crystal	space group	observed	functional	theoretical bandgap [eV]
PaO2I	P-3m1	-	HSE06 hybrid DFT	1.72
Pd2ThO6	#162	-	r²SCAN+rVV10	1.67
Bi2Sn2Se5	#164	-	HSE06 hybrid DFT	0.59
Sr3MgPbSn	Pmc21	-	HSE06 hybrid DFT	0.20
K2NiF4-type Sr2SnO4	#139	Sr2SnO4 (Cmce): optical gap = 4.6 eV (roughly, at an unstated temperature, by optical absorption)	HSEsol	4.73
Rb2UPoO6	Fm-3m	-	HSE06 hybrid DFT	3.02
Mg2ZnN2	#137	-	HSE06 hybrid DFT	1.53
Sr4OI6	#186	-	G0W0 with spin-orbit coupling	5.58